First-principles data

With r2SCAN+rVV10, we obtain for NdOBr (space group P4/nmm, #129) a volume of 20.4 Å³ per atom. As measured, it has a volume of 20.49 Å³/atom (diffraction). With DFT-r2SCAN, we obtain for NaAsF6 (space group C2, #5) an energy of formation of -2.53 eV per atom. Calculations on Li2MgBr4 (space group Pmn21, #31) with r2SCAN, of the electrons alone, at long wavelengths yield a refractive index of 1.633 and a birefringence of 0.011. Calculations on ZnGa2P4 (space group C2221, #20) with DFT-r2SCAN yield a net moment of 0.00 μB per atom. With a learned potential, quasi-harmonic to first order, on a structure that the potential relaxed and DFT didn't, we obtain for RhIrAs (space group F-43m, #216) a mean linear thermal expansion at 300 K by a learned potential of 7.4 10⁻⁶/K, a mean linear thermal expansion from 300 to 1000 K by a learned potential of 7.7 10⁻⁶/K, a mean Grüneisen parameter at 300 K by a learned potential of 2.07, a thermal pressure coefficient at 300 K by a learned potential of 5.22 MPa/K, a thermal expansion along a at 300 K by a learned potential of 7.4 10⁻⁶/K and a thermal expansion along b at 300 K by a learned potential of 7.4 10⁻⁶/K. Calculations on AlTaO4 (space group P2/c, #13) with r2SCAN, of the electrons alone, at long wavelengths yield a refractive index of 2.061 and a birefringence of 0.155. Calculations on Li2InSn (space group F-43m, #216) with DFT-PBE yield a density of 4.60 g/cm³, an energy above competing phases of 123 meV/atom, a cohesive energy of 2.37 eV/atom and a states at Fermi level of 0.64 per eV per atom. Calculations on Nb3Re (space group Immm) with DFT-r2SCAN yield a volume of 17.0 Å³ per atom. Calculations on RbIn2BrCl2 (space group Immm, #71) with the Bethe-Salpeter equation (on r2SCAN's bands) yield a binding energy of the lowest singlet exciton by the Bethe-Salpeter equation of 0.392 eV, a height of the first bright exciton above the lowest singlet of 0.000 meV, a separation of the lowest singlet from the first that isn't dark of 0.000 meV, a total oscillator strength of the first bright exciton of 0.90 per nm³ and a best-polarised oscillator strength of the first bright exciton of 2.7 per nm³. Calculations on Li3La3Sn2S8 (space group R3m, #160) with DFT-r2SCAN yield a volume of 23.7 Å³ per atom. Calculations on MgTeO4 (space group Cmmm, #65) with DFT-HSE06 yield a calculated band gap of 2.77 eV. With DFT-PBEsol, we obtain for ZrCuSiAs (space group P4/nmm, #129) a phonon-limited resistivity at 300 K along the best direction of 14.08 μΩ cm, a ratio of the highest to the lowest resistivity by direction of 2.84, a phonon-limited resistivity at 77 K by Ziman's formula of 1.67 μΩ cm, a rise of the phonon-limited resistivity with temperature at 300 K of 0.40 % per K, a Drude lifetime of the electrons at 300 K of 26.3 fs and a plasma energy in PBEsol of 3.22 eV. Calculations on Na4IrGe (space group I422, #97) with DFT-r2SCAN yield a net moment of 0.00 μB per atom. Calculations on Sr2Y5As5 (space group R-3m, #166) with r2SCAN+rVV10 yield a highest vibration at Γ, without the longitudinal shift of 207 cm⁻¹, a lowest optical vibration of 39 cm⁻¹ and a frequency of Sr in step with its own copies of 116 cm⁻¹. Calculations on Zr2PTe2 (space group P-3m1) with r2SCAN+rVV10 yield a volume of 25.6 Å³ per atom. With DFT-r2SCAN, we obtain for PdPb (space group P63/mmc, #194) an energy of formation of -0.29 eV per atom. Calculations on TlCuThTeSe2 (space group Cmcm) with DFT-r2SCAN yield an electronic permittivity by r2SCAN of 7.97. Calculations on Pt2Cu2Ga (space group I4/mmm) with HSE06, intrinsic part, bands filled at 300 K yield a spin Hall conductivity in HSE06 of 391 ħ/e S/cm and a spin Hall conductivity in HSE06 with the spin along its own flow of 167 ħ/e S/cm. Calculations on YbAuSb (space group P63mc, #186) with DFT-PBEsol yield a net moment of 0.00 μB per atom. Calculations on vulcanite CuTe with DFT-PBEsol yield a coherence length without defects of 1156 nm, a product of λ and the phonons' mean square energy of 45 meV², a spread of the superconducting gap over the Fermi surface of 232 %, a London penetration depth without defects of 45 nm and a logarithmic mean energy of the phonons that couple of 6.7 meV. Calculations on BPS4 (space group I222, #23) with rev-vdW-DF2 yield a net moment of 0.00 μB per atom. Calculations on NbSBr3 (space group C2, #5) with r2SCAN+rVV10 yield a density of 4.09 g/cm³, an energy above competing phases of 67 meV/atom and a cohesive energy of 3.84 eV/atom. Calculations on LaY2Si (space group P-3m1) with DFT-r2SCAN yield a density of 4.33 g/cm³, a cohesive energy of 4.47 eV/atom and a states at Fermi level of 1.016 per eV per atom. With DFT-r2SCAN, we obtain for Ni2SnP (space group Pnma, #62) a calculated band gap of 0.00 eV. With DFT-r2SCAN, we obtain for NaMnCdGe2 (space group P21/m) a spin polarisation of the current, negative for the minority spin of 0.0 %, a lowest plasma frequency of any direction of 0.88 eV, a highest plasma frequency of any direction of 4.04 eV, a resistivity times mean free path of 32.9 10⁻¹⁶ Ω m², a resistivity times mean free path, along the best axis of 16.6 10⁻¹⁶ Ω m² and a resistivity times mean free path, along the worst axis of 257.8 10⁻¹⁶ Ω m². Calculations on Sr3HfBi5 (space group P63/mcm, #193) with a learned potential, quasi-harmonic to first order, on a structure that the potential relaxed and DFT didn't yield a mean linear thermal expansion at 300 K by a learned potential of 20.1 10⁻⁶/K, a mean Grüneisen parameter at 300 K by a learned potential of 1.85, a thermal pressure coefficient at 300 K by a learned potential of 2.40 MPa/K, a thermal expansion along a at 300 K by a learned potential of 19.4 10⁻⁶/K, a thermal expansion along b at 300 K by a learned potential of 19.4 10⁻⁶/K and a thermal expansion along c at 300 K by a learned potential of 21.5 10⁻⁶/K. With DFT-r2SCAN, we obtain for ZrAgGe (space group P4/nmm, #129) a calculated band gap of 0.00 eV. Calculations on SrAu2Bi2 (space group P21/m, #11) with DFT-PBE yield a spin polarisation of the current, negative for the minority spin of 0.0 % and a ratio of the middle to the lowest plasma frequency of 2.2. With DFT-r2SCAN, we obtain for LiCdSb3O6 (space group R3) a density of 5.22 g/cm³ and a cohesive energy of 3.77 eV/atom. With r2SCAN+rVV10, we obtain for LiBePdBr5 (space group Cm, #8) a static permittivity of 5.7. With r2SCAN+rVV10, we obtain for Na3GeS3 (space group R-3, #148) a density of 2.58 g/cm³, an energy above competing phases of 8 meV/atom and a cohesive energy of 3.48 eV/atom. With DFT-r2SCAN, we obtain for Tl2AgGaF6 (space group Fm-3m, #225) an energy of formation of -2.23 eV per atom.